How well do first-principles methods describe N2H9InP2O8 (Fdd2)?

Volume
- calculated, r²SCAN: 8.94 Å³/atom
- expt.: 8.87 Å³/atom (295 K, diffraction)